First-principles data

compound & space group & system & method & remark & result & expt. \\
\hline
Sb$_4$O$_5$Cl$_2$ & P2$_1$/c & $\mathrm{Se_{Cl}}$, 1 out of 8 & DSH & - & calculated widest gap near the Fermi level 2.086 eV; calculated gap between filled and empty levels 1.899 eV; net spin moment of the cell 1 μB; largest spin moment on one atom 0.479 μB & undoped Sb4O5Cl2 (P21/c): band gap = 3.4 eV (powder, UV-vis absorption edge) \\
Cu2ZnSiS4 & Pmn21 & I substituting for S (site 1 of 3), 3.12% I & DFT-LDA & doubtful: the moment doesn't fit the electron count, so bands are partly filled on this k-mesh & calculated widest gap near the Fermi level 0.922 eV; calculated gap between filled and empty levels 0.000 eV & undoped Cu2ZnSiS4 (orthorhombic, wurtzite-derived, Pmn21): band gap = 3.25 eV \\